crystal; symmetry; case; experiment; method; remark; result
ScZr2In3; Cmmm, no. 65; -; -; r²SCAN; -; volume 22.0 Å3/atom
Cd3Zn3S4Te2; Cm, no. 8; neutral Zn vacancy defect (Vac_{Zn}) (site 1 of 3), 36-atom host supercell, chemical potentials taken from the elemental phases; -; r²SCAN; -; defect formation enthalpy ΔHf 2.02 eV
MgAg3ZnGa; P21/m, no. 11; -; -; PET-OMat-S (machine-learned potential); -; heat of formation -0.09 eV/atom
InSe2; C2/m, no. 12; two-dimensional (2D) nanosheet, 2L; -; HSE03; -; calculated minimum direct energy gap 1.311 eV
Pt5Al3; Pbam; Ni substituting for Pt (next to 5 Al and 7 Pt), 1 in 20; -; r²SCAN; -; "lattice parameter a 5.389 Å; b-axis lattice constant 10.74 Å; unit-cell edge length c 3.972 Å; ⟨d⟩ from the doped site to its 12 NNs 2.701 Å; volumetric strain based on volume per atom -1.040 %"
Ga3AlP3Sb; R3m, no. 160; (11-20) surface, 7.9 Å thick; -; r²SCAN+D4; -; electron affinity (EA) 4.06 eV
Sc2TeSe; P-6m2, no. 187; (11-20) surface, 5.8 Å thick; -; r²SCAN; -; "average distance from each atom to its closest neighbor 2.716 Å; film thickness (nucleus to nucleus) 4.472 Å; shortest nearest-neighbor distance 2.640 Å"
Ti2VCN2; I4mm, no. 107; substitutional P impurity at the C site (P_{C}), 1-in-5 replacement; -; r²SCAN+rVV10; -; substitution energy E_sub 2.46 eV
HfV2SnS8; Pm, no. 6; two-dimensional (2D) nanosheet, 1-layer slab; -; rVV10; -; heat of formation -0.89 eV/atom
NiAl4; I4/mmm, no. 139; (110) surface, 3.9 Å thick; -; HSE; -; density of electronic states g(E) within roughly 0.2 eV on either side of the Fermi level 0.460 states/eV per atom
sillimanite (Al2SiO5); Pnma; Sb substituting for Al (4-fold site), 1 in 8; undoped Al2SiO5 (Pnma): band gap = 9.1 eV (single crystal, XPS valence edge plus core-level electron energy loss onset); DD-r²SCANH; -; "calculated max. energy gap near EF 5.885 eV; calculated gap between the highest occupied and lowest unoccupied levels 5.885 eV"
beta-KSiH3; Pnma; Ga substituting for Si, 1 in 8; -; PBEsol+D3; doubtful: it includes the strain energy of another functional's geometry; substitution energy E_sub 0.76 eV
Ti3MoCo2Si3; Amm2, no. 38; (010) surface, 10.7 Å thick; -; HSE; -; calculated band-gap energy 0.00 eV
BaPdMnGa; Cm, no. 8; -; -; TASK; -; "density of electronic states g(E) within roughly 0.4 eV on either side of the Fermi level 0.391 states/eV per atom; degree of spin polarisation around EF 19.77 %; largest local magnetic moment (spin contribution) 4.213 μ_B"
SiS2 (silicon disulfide); P21/c, no. 14; -; SiS2 (Ibam): formation enthalpy = -250.6 kJ/mol (298 K); LDA; -; heat of formation -0.77 eV/atom
Fe3Si; Fm-3m; Sn substituting for Fe (next to 8 Fe), 1 in 24; -; r²SCAN; -; substitution energy E_sub 3.09 eV
keatite (silica); -; substitutional Cr impurity at the Si site (Cr_{Si}) (site 1 of 2), 1-in-12 replacement; undoped SiO2 (amorphous, fused silica): band gap = 9.0 eV (298 K); M08-SO; -; "calculated max. energy gap near EF 7.432 eV; calculated gap between the highest occupied and lowest unoccupied levels 7.432 eV; M_tot per cell 2 μ_B; largest local magnetic moment (spin contribution) 2.023 μ_B"
Ca2IrNi4Sb3; C222; Ge substituting for Sb (4-fold site), 1 in 9; -; r²SCAN+SOC; doubtful: it includes the strain energy of another functional's geometry; substitution energy E_sub 0.01 eV
Ti4GeSi; P4/mcc; (101) surface, 9.6 Å film; -; optB86b-vdW; -; electron work function 3.83 eV
GaAl5P6; P-4m2, no. 115; neutral P vacancy defect (Vac_{P}) (site 2 of 3), calculated in a cell of 48 atoms; -; HSE; doubtful; "calculated max. energy gap near EF 1.230 eV; M_tot per cell 1 μ_B"
YWO4; C2/c, no. 15; (010) surface, 16.4 Å thick; -; SG4; -; density of electronic states g(E) within roughly 0.2 eV on either side of the Fermi level 0.504 states/eV per atom
NaYPO4F; C2/m, no. 12; substitutional Hf impurity at the Y site (Hf_{Y}), 1-in-4 replacement; -; GGA-PBEsol; doubtful: differences from other cells or methods may come from unequal k-meshes, smearings or other settings; largest local magnetic moment (spin contribution) 0.433 μ_B
Ti6WIr5; Cmmm; (010) surface, 19.3 Å film; -; SOGGA; doubtful: it includes the strain energy of another functional's geometry; specific surface energy 2.39 J m-2
BaCrNiAs2; I-4m2, no. 119; neutral Cr on the Ni site (Cr_{Ni}), calculated in a cell of 25 atoms; -; GGA-PBEsol; doubtful; "density of electronic states g(E) within roughly 0.4 eV on either side of the Fermi level 0.588 states/eV per atom; degree of spin polarisation around EF 21.03 %; M_tot per cell 7.467 μ_B; largest local magnetic moment (spin contribution) 2.033 μ_B"